First-principles data

## rubidium tetrachloroaurate (C2/c, #15), cell and ions relaxed in r2SCAN+rVV10
HISS results
calculated bandgap energy: 3.8 eV
experiment: optical gap = 2.37 eV (layered ABX4 type, monoclinic, powder absorption spectroscopy)